First-principles data

| Compound | Symmetry | System | experiment | Functional | Remark | Result |
|---|---|---|---|---|---|---|
| ordered In<sub>0.5</sub>Ga<sub>0.5</sub>P | P3m1, #156 | -1% [1-100] uniaxial strain | - | PBE | - | strain energy per atom 0.767 meV per atom; uniaxial stress (+ tensile, − compressive) -0.997 GPa |
| CuAu-ordered GaP<sub>0.5</sub>As<sub>0.5</sub> | P-4m2, #115 | - | - | PET-OMAD-S (machine-learned potential) | - | E<sub>form</sub> -0.35 eV per atom |
| ordered HgSe<sub>0.5</sub>Te<sub>0.5</sub> | P-4m2, #115 | - | - | MACE-MPA-0 (machine-learned potential) | - | E<sub>form</sub> -0.20 eV per atom |
| ZrBrCl | P4/nmm, #129 | lattice fixed to that of TiBrCl | - | PBE | without LO-TO splitting | highest optical phonon frequency at Γ 232 cm⁻¹ |
| WTeMo<sub>2</sub>O<sub>12</sub> | P4, #75 | -2.25% biaxial strain parallel to (100) | - | GLLB-SC | - | theoretical VBM–CBM gap 2.26 eV |
| WSSe | - | free-standing 2D crystal, in-plane ε<sub>xx</sub> = ε<sub>yy</sub> = +3% | - | GFN1-xTB (tight binding) | without LO-TO splitting | highest optical phonon frequency at Γ 406 cm⁻¹ |
| WMn2Sn | Fm-3m | +1.2% biaxial strain in the (001) plane | unstrained WMn2Sn (Fm-3m): volume 15.75 Å³/atom (diffraction) | PBE | - | volume 14.3 Å³/atom |
| β-chromium heminitride | - | - | formation enthalpy -131.8 kJ/mol, or -0.4553 eV/atom (298.15 K) | PBEsol | - | E<sub>form</sub> -0.56 eV per atom |
| In<sub>2</sub>SrP<sub>2</sub> | P6<sub>3</sub>/mmc, #194 | -1.5% [0001] uniaxial strain | - | PBEsol | - | strain energy per atom 1.676 meV per atom; uniaxial stress (+ tensile, − compressive) -1.357 GPa |
| ordered Hf<sub>0.5</sub>Zr<sub>0.5</sub>SiO<sub>4</sub> | I-4m2, #119 | -3% biaxial strain parallel to (001) | unstrained Hf0.5Zr0.5SiO4 (alloy, I41/amd): highest zone-centre phonon 1014 cm⁻¹ (Raman spectroscopy) | LDA | without LO-TO splitting | highest optical phonon frequency at Γ 1075 cm⁻¹ |
| Mn<sub>3</sub>LiNaO<sub>6</sub> | C2, #5 | - | - | PBE+U | - | max. atomic spin moment m<sub>s</sub> 3.776 μB |
| Ag<sub>5</sub>In<sub>3</sub>O<sub>4</sub> | C2/m, #12 | under 3 GPa pressure | - | PBEsol | - | volume 17.6 Å³/atom |
| HO | P4<sub>1</sub>2<sub>1</sub>2, #92 | - | - | r2SCAN+D3(BJ) | - | elastic stiffness c33 34.60 GPa; elastic stiffness c44 16.16 GPa; polycrystalline Poisson's ratio ν (Hill average) 0.216 |
| rock-salt LaSb | Fm-3m | at 1 GPa | LaSb (NaCl type, Fm-3m) at ambient pressure: a = 6.488 Å | r²SCAN | - | length of lattice vector a 6.522 Å; crystallographic density D<sub>x</sub> 6.240 g cm⁻³; mean nearest-neighbour (NN) spacing 3.261 Å; shortest La nearest-neighbour distance 3.261 Å; maximum first-shell bond length around lanthanum 3.261 Å; (V − V<sub>0</sub>)/V<sub>0</sub> -1.742 % |
| TiTa8AlC6 | P-6m2 | - | - | MACE-MPA-0 (machine-learned potential) | - | B<sub>0</sub> 266 GPa |
| ordered LiTa<sub>0.5</sub>Nb<sub>0.5</sub>O<sub>3</sub> | P4/m, #83 | - | - | HSE06@PBE | - | theoretical VBM–CBM gap 3.93 eV |
| Zr<sub>4</sub>HfC<sub>2</sub>N<sub>3</sub> | Cm, #8 | -2.4% biaxial strain parallel to (001) | - | PBE | - | theoretical VBM–CBM gap 0.00 eV |
| CoNi3 | R-3m | - | - | r²SCAN | - | theoretical VBM–CBM gap 0.00 eV |
| CdHgPCl | Pmm2 | +1.2% biaxial strain in the (010) plane | - | PBE | doubtful | directionally averaged hole effective mass (harmonic mean) 0.501 mₑ |
| Ga<sub>12</sub>PdGd<sub>2</sub> | P4/nbm, #125 | - | - | PBE+U | - | magnetic moment per atom 0.00 Bohr magnetons per atom |
| SrKCO<sub>3</sub>F | P-6m2, #187 | uniaxial [0001] strain of +4.5%, laterally clamped | - | LDA | - | electron band mass 0.58 mₑ |
| ordered In<sub>0.5</sub>Ga<sub>0.5</sub>AlSe<sub>3</sub> | R3, #146 | uniaxial [11-20] strain of +2%, laterally clamped | - | HSE06@PBE | doubtful: the step to a band edge, which was taken from another method's bands, may not hold here | theoretical direct band gap 0.941 eV |
| Hf3NbC4 | Pm-3m | - | - | PBEsol | doubtful | electronic DOS g(E<sub>F</sub>) 0.201 states/eV per atom |
| alpha-caesium chloride | - | +1.5% biaxial strain parallel to (111) | unstrained CsCl (Pm-3m): volume 34.84 Å³/atom (diffraction) | PET-MAD-S 1.6 (machine-learned potential) | - | volume 36.2 Å³/atom |
| ZnGeN<sub>2</sub> (zinc germanium dinitride) | R3m, #160 | - | ZnGeN2 (Pna21): volume 11.40 Å³/atom (diffraction) | PW91 | - | volume 12.1 Å³/atom |
| ordered In<sub>0.5</sub>Ga<sub>0.5</sub> | I-4m2, #119 | - | - | WC | - | average DOS within approximately ±0.2 eV of the Fermi level 0.515 states/eV per atom; mean Fermi velocity ⟨v<sub>F</sub>⟩ 12.70 10⁵ m/s |
| ZnCoOS | P3m1, #156 | +2.4% biaxial strain in (0001), no Poisson relaxation | - | PBEsol | - | mean nearest-neighbour (NN) spacing 2.068 Å; shortest S nearest-neighbour distance 2.257 Å; maximum first-shell bond length around sulfur 2.267 Å |
| Pb2GaSbO6 | P4/mmm | +1.5% uniaxial strain along [110] | - | SevenNet-l3i5 (machine-learned potential) | - | volume 13.1 Å³/atom |
| InZn<sub>3</sub> | Pm-3m, #221 | - | - | PBEsol | without LO-TO splitting | highest optical phonon frequency at Γ 161 cm⁻¹ |
| Fe6Co5Pt | Pmmm | - | - | rSCAN | - | theoretical VBM–CBM gap 0.00 eV |
| HfSnS3Se | Cm | +1% biaxial strain in the (001) plane | - | rev-vdW-DF2 | doubtful | average DOS within approximately ±0.2 eV of the Fermi level 0.147 states/eV per atom |
| ordered In<sub>0.625</sub>Ga<sub>0.375</sub>Se<sub>0.75</sub>S<sub>0.25</sub> | P3m1, #156 | -0.8% [0001] uniaxial strain | - | PBE+D3(BJ) | - | directionally averaged hole effective mass (harmonic mean) 0.179 mₑ; strain energy per atom 0.219 meV per atom; uniaxial stress (+ tensile, − compressive) -0.298 GPa |